Simulation summary

Al2SeS, Cd-for-Al substitution (next to 1 Al and 3 S) in a sheet, 4.17% Cd substitution by LDA → theoretical widest band gap in the vicinity of the Fermi level 1.492 eV, theoretical HOMO-LUMO energy gap ΔEHL 0.217 eV
Zr2N2O (Cm) by r2SCAN (remark: doubtful: it includes the strain energy of another functional's geometry) → E_f -2.38 eV per atom
Pt2S2SeTe (P3m1), neutral Pt-on-Se antisite, 24-atom cell, from the pure elements by PET-MAD-S 1.6 (machine-learned potential) (remark: doubtful: it includes the strain energy of another functional's geometry) → defect formation enthalpy ΔHf 1.26 eV
(11-20)-oriented ferroelectric NbLiO3 surface, t_film = 7.7 Å by WC → theoretical energy band gap 2.80 eV [expt.: bulk NbLiO3 (R3c): optical gap 3.81 eV (optical absorption)]
TiSn2SSe5 (P3m1), Cl substituting for Se (site 5 of 5), 1 in 20 by PET-OMat-S+D3(BJ) (machine-learned potential) → energy of substitution -0.96 eV
(100)-oriented perovskite ScLaO3 surface, t_film = 5.8 Å by r2SCAN+D3(BJ) → conduction band minimum below the vacuum level 1.76 eV
(11-20)-oriented Zn3S2Se surface (R3m, no. 160), t_film = 3.9 Å by LDA (remark: doubtful: it includes the strain energy of another functional's geometry) → surface formation energy 0.58 J/m²
NaTl-type LiCd (Fd-3m), (111) surface, 15.5 Å film by PBE → mean nearest-neighbor separation 2.849 angstrom, slab thickness between the outermost nuclei 14.29 angstrom, smallest interatomic separation 2.812 angstrom
2H-GaSb by HSE06@PBE → theoretical energy band gap 0.68 eV [expt.: GaSb (P63mc): band gap 0.84 eV (nanostructure, monochromated valence EELS onset)]
RuWO5 (Amm2), N substituting for O (next to 2 W), under +0.75% of biaxial strain in the (100) plane (on the ordered crystal's own axes), 5% N by r2SCAN → electronic DOS in a window of about ±0.4 eV centered on the Fermi energy 0.228 states/eV per atom
(110)-oriented SnSiO4 surface (C2221, no. 20), t_film = 5.1 Å by RPBE → conduction band minimum below the vacuum level 5.21 eV
(11-20)-oriented SnSi5 surface (P3m1, no. 156), H-capped slab of thickness 8.0 Å by PW91 → E_vac − E_VBM 4.77 eV